Calculated properties

L12 ZrPt3 (Pm-3m); r2SCAN meta-GGA; average volume per atom 16.3 Å^3/atom; vs observed: volume 15.88 Å³/atom (diffraction)
InNbO3 (R-3); r2SCAN meta-GGA; calculated band gap Eg 1.09 eV
CuZnO2 (Pna21); r²SCAN+U; modulus of rigidity (G) 37 GPa; elastic modulus 100 GPa
Sr3Ti2TcO9 (C2/c); r²SCAN+U; ΔHf -3.15 eV atom⁻¹
ordered Li3Mg3Ga0.5Al0.5P4 (F-43m); r²SCANh; ΔHf -0.85 eV atom⁻¹
Co3MoN4 (R3m); r2SCAN meta-GGA; ΔHf -0.04 eV atom⁻¹
CeScCdH7 (P4/nmm); r²SCAN+rVV10 (remark: the magnetic order is undecided); maximum local magnetic moment 0.94 μB; μ_0M_s 0.12 T; magnitude of the spin polarisation P at the Fermi energy 41 %; energy by which FM order is favored over the best competing order 3 meV per magnetic atom
Li2AuF6 (P42/mnm); r2SCAN meta-GGA; energy by which FM order is favored over the best competing order -28 meV per magnetic atom